Simulation summary

According to GGA-PBEsol, NiScLaP$_2$ [P6$_3$mc] has a formation enthalpy of -1.41 eV/atom.
At the SOGGA level, a Pd substitutional (PdCr) in chromium metal [Im-3m] (site fraction 1/32) (remark: doubtful) shows a DOS within ~0.4 eV of E$_F$ of 0.737 states/eV per atom, a degree of spin polarisation around E$_F$ of 5.63 %, a net μ$_{spin}$ per cell of 1.767 Bohr magnetons and a maximum local spin moment of 0.661 Bohr magnetons.
At the r²SCAN level, the (010) surface of BaSn5Te6 [C2/m] (6.8 Å film) shows a ⟨d$_{NN}$⟩ of 3.122 Å, an extent of the slab's atomic coordinates along the surface normal of 4.591 Å and a shortest interatomic distance d$_{min}$ of 3.091 Å.
According to DFT-LDA, MnAl [Pm-3m] has a DOS within ~0.4 eV of E$_F$ of 1.169 states/eV per atom, a degree of spin polarisation around E$_F$ of -65.54 % and a maximum local spin moment of 1.864 Bohr magnetons. When MnAl (τ, P4/mmm) is measured, the ordered moment is 1.94 μB (for Mn).
According to r²SCAN, the (110) surface of Y5CuTe4 [I4/m] (20.1 Å film) has a work function of 3.40 eV.
At the rev-vdW-DF2 level, the (001) surface of Ba2LaO3 [Immm] (11.5 Å film) shows a DOS within ~0.2 eV of E$_F$ of 0.356 states/eV per atom.
At the r²SCAN level, a neutral Rh vacancy defect (VRh) in Ga$_3$RhSr [I4mm] (25-atom supercell) shows a mean radial shift ⟨Δr⟩ of the defect's first neighbours (negative if inward) of -0.033 Å and a largest host-atom relaxation distance of 0.355 Å.
According to HSE, a P dopant on a Se site (PSe) (next to 2 Cu and 2 Rh) in RhCu$_2$Se$_4$ [P2/m] (site fraction 1/16) has an energy of substitution of 0.70 eV.
According to SOGGA, Al$_4$Pt$_{11}$Sn [Pm] (widely separated impurity pair) has a DOS within ~0.4 eV of E$_F$ of 0.250 states/eV per atom.
According to r2SCAN-L, the (11-20) surface plane of AlInSe$_2$ [R3m] (t$_{film}$ = 3.7 Å) has an EA of 4.65 eV.
According to TM, CsMnF4 [P4/n] has a maximum local spin moment of 3.692 Bohr magnetons. When it is measured, the ordered moment is 4 μB (for Mn, 2.2 K, neutron powder diffraction).
At the HSE level, a Ti dopant on a Ge site (TiGe) in GeCu$_2$O$_4$ [C2/c] (site fraction 1/4) shows an a of 7.878 Å, a lattice constant b of 7.882 Å, a c-axis length of 10.02 Å, a ⟨d⟩ from the doped site to its 4 NNs of 1.821 Å and a volume change per atom of 1.384 %.
According to r2SCAN+D3(BJ), Ag2GeS2Te [Imm2] has a cell volume per atom of 24.8 A^3/atom.
At the r2SCAN+SOC level, GaCuAu$_2$Sc$_4$ [R-3m] shows a DOS within ~0.2 eV of E$_F$ of 0.607 states/eV per atom.
At the r²SCAN level, Ge substituting for As (next to 2 Al and 2 Ga) in Ga2AlAs3 [I-4m2] (under -1.2% of biaxial strain in the (001) plane, 16.7% Ge) shows a calculated maximum gap around the Fermi energy of 1.095 eV and a calculated energy gap between occupied and unoccupied states of 0.000 eV.
At the DFT-LDA level, the (110) surface plane of AlIr$_2$Ta$_2$Sb [I-42d] (t$_{film}$ = 4.3 Å) shows a work function of 4.63 eV.
According to GGA-PBEsol, Mg4TeS3 [Cm] has a S-wave velocity of the polycrystalline material of 2.374 km s⁻¹ and a Debye temperature derived from elastic moduli of 272.6 K.
According to GGA-PBEsol, the (100) surface of Si2CSn [Fmm2] (16.5 Å film) has a calculated direct band gap of 0.713 eV.
According to HSE, the (001) surface of K2Pd3Te4 [Fmmm] (13.5 Å film) has an EA of 2.87 eV.
At the r2SCAN-L level, Y3Ag3Ga8 [C2/m] shows a DOS within ~0.4 eV of E$_F$ of 0.286 states/eV per atom.
According to HSE, a neutral Ru-on-Zn antisite (RuZn) in Sn$_4$ZnRu [I4/mcm] (24-atom cell, μ$_i$ = μ$_i$(pure element)) (remark: doubtful: it includes the strain energy of another functional's geometry) has a formation energy E$_f$ of 0.25 eV.
At the DFT-LDA level, an Y dopant on a Mo site (YMo) (12-fold site) in Mo$_3$B$_2$ [P4/mbm] (16.7% Y-doped) shows a DOS within ~0.4 eV of E$_F$ of 0.504 states/eV per atom.
At the HSE level, ZnNiCoHf [F-43m] shows a calculated E$_g$ of 0.00 eV.
According to r²SCAN, a W dopant on a Ti site (WTi) (site 2 of 3) in Ga$_2$TaTi$_3$N$_2$ [P3m1] (site fraction 1/12) has an energy of substitution of 2.40 eV.
According to HSE03, InZnCo$_4$Mn$_2$ [P4/mmm] (remark: doubtful: it includes the strain energy of another functional's geometry) has a mixing energy relative to MnCo$_2$Zn and MnCo$_2$In in the Fm-3m structure of 8.954 meV atom⁻¹.
According to HSE03, a W dopant on a Hf site (WHf) (13-fold site) in Ru$_2$TaHf$_3$ [P4/mmm] (site fraction 1/12) has a DOS within ~0.4 eV of E$_F$ of 0.492 states/eV per atom.
According to DFT-LDA, a neutral Y-on-Sn antisite in La3Y2Sn3 [P63/mcm] (32-atom cell, from the pure elements) (remark: doubtful: it includes the strain energy of another functional's geometry) has a formation energy E$_f$ of 2.47 eV.
At the r²SCAN level, the (11-20) surface plane of AlHf$_4$C$_2$Te [P-6m2] (t$_{film}$ = 8.4 Å) shows a ⟨d$_{NN}$⟩ of 2.352 Å, an extent of the slab's atomic coordinates along the surface normal of 8.391 Å and a shortest interatomic distance d$_{min}$ of 2.165 Å.
At the GGA-PBEsol level, CdSbO$_3$ [R3] shows a formation enthalpy of -1.24 eV/atom.
According to r2SCAN+rVV10, the (110) surface plane of AlTl$_2$NaF$_6$ [Fm-3m] (t$_{film}$ = 5.9 Å) has an E$_{vac}$ − E$_{VBM}$ of 7.14 eV.
According to GGA-PBEsol, an Ir dopant on a Si site (IrSi) (site 1 of 3) in HP2-silicon disulfide [P2$_1$/c] (site fraction 1/12) has a calculated energy gap between occupied and unoccupied states of 0.198 eV.
According to r²SCAN, a neutral As vacancy (next to 2 Ga and 2 In) in In2GaAl2As5 [I-4m2] (50-atom cell) has a net μ$_{spin}$ per cell of 1 Bohr magnetons and a maximum local spin moment of 0.108 Bohr magnetons.